AsOBr in P4/nmm | HSE06+D3(BJ) | lowest optical-branch frequency at the BZ center (negative for an imaginary mode): -181.0 cm-1
Bi2Sb2S3Te3 in R-3m, [1-100], [0001] shear strain component = +2.25% | r²SCAN+D3(BJ) | lowest optical-branch frequency at the BZ center (negative for an imaginary mode): 13.57 cm-1
Co3Ge in Pm-3m | HLE17 | density of states N(E) averaged over approximately EF ± 0.2 eV: 1.253 states/eV per atom | ⟨vF⟩: 2.476 10⁵ m/s | spin polarisation of the electronic states near the Fermi level: -67.75 % | max. atomic spin moment ms: 1.624 Bohr magnetons
lead(IV) oxide (PbO2) in Pnnm, at 4.5 gigapascals | AM05 | volume per atom: 13.7 Å³ per atom; vs observed: PbO2 (P42/mnm) at ambient pressure: volume = 13.88 Å³/atom (diffraction)
Rb2NaInF6 in I4/m, +1.2% isotropic strain within the (110) plane | GGA-PBEsol | average high-frequency dielectric constant: 2.178 | n_avg (long-wavelength limit, mean over directions): 1.476
MgScPtRh in F-43m | DFT-LDA | incompressibility: 158 GPa
BaLa2O4 in Cmcm | r2SCAN meta-GGA | lowest optical-branch frequency at the BZ center (negative for an imaginary mode): 30.60 cm-1 | lattice thermal conductivity (κxx + κyy + κzz)/3 at 300 K: 3.463 W/m-K | mean phonon thermal conductivity κph at 300 K, excluding phonon-isotope scattering: 3.467 W/m-K
RuPt5 in Cmmm | SOGGA11 | calculated electronic band gap: 0.00 eV
Cs2RbMg3H9 in R-3m | r²SCAN+SOC | volume per atom: 16.1 Å³ per atom
In2Ga2Se3Te in R3m | SevenNet-l3i5+D3(BJ) (machine-learned potential) | lowest optical-branch frequency at the BZ center (negative for an imaginary mode): 16.21 cm-1
SrMn2Sb2 in I4/mmm, at 0.5 gigapascals | r2SCAN meta-GGA | calculated smallest valence-to-conduction band gap at the same k-point: 0.863 eV
FeCoSi2 in P4/mmm | GGA-PBEsol | lowest optical-branch frequency at the BZ center (negative for an imaginary mode): 180.1 cm-1
Cs3AuI2 in I4/mmm | N12 | c13: 2.26 GPa | c33: 17.94 GPa | c44: 2.51 GPa | νH: 0.274 | aggregate compressional wave velocity VP: 1.772 km/s | aggregate shear-wave velocity VS: 0.989 km/s
WV in Fd-3m | GGA-PBEsol | calculated electronic band gap: 0.00 eV
RaMgPH in P3m1 | HSEsol | lowest optical-branch frequency at the BZ center (negative for an imaginary mode): 126.4 cm-1
ordered InP0.5As0.5 in C2/m | GFN1-xTB (tight binding) | G_Hill: 15.40 GPa | VRH-averaged elastic modulus E: 40.90 GPa | νH: 0.328 | theoretical Vickers hardness (Hv, empirical model): 2.325 GPa | aggregate compressional wave velocity VP: 3.462 km/s | aggregate shear-wave velocity VS: 1.750 km/s
Ni3Al2Sn in P-3m1 | HSE06 hybrid DFT | incompressibility: 161 GPa
nickel stannate (NiSnO3) in R-3 | r2SCAN meta-GGA | max. atomic spin moment ms: 1.692 Bohr magnetons
Sr3Sc4O9 in R3 | MACE-MPA-0 (machine-learned potential) | incompressibility: 121 GPa
PdAg in P-6m2 | r2SCAN meta-GGA | E_f: -0.07 eV/atom
GeGaAsSe in P3m1 | DFT-LDA (remark: doubtful: the gap is so narrow that the bands may be crossed or inverted) | calculated smallest valence-to-conduction band gap at the same k-point: 0.421 eV
Pb2Sn2Se2TeS in Cm, +0.8% uniaxial strain along [010] | HSE06 hybrid DFT | unit-cell parameter a: 14.54 angstrom | lattice constant b: 4.365 angstrom | c lattice constant: 7.471 angstrom | density: 6.878 g/cm^3 | mean nearest-neighbour (NN) spacing: 2.909 angstrom | shortest Te–neighbor distance in the first coordination shell: 3.034 angstrom
MgCd3S3Se in Cm | r2SCAN meta-GGA | unit-cell parameter a: 13.84 angstrom | lattice constant b: 4.164 angstrom | c lattice constant: 7.196 angstrom | density: 4.366 g/cm^3 | mean nearest-neighbour (NN) spacing: 2.517 angstrom | conventional unit cell angle β: 100.1 deg
B2NP in P-4m2, +2.4% equibiaxial strain in (001), other strain components zero | HSE06@PBE | calculated electronic band gap: 1.35 eV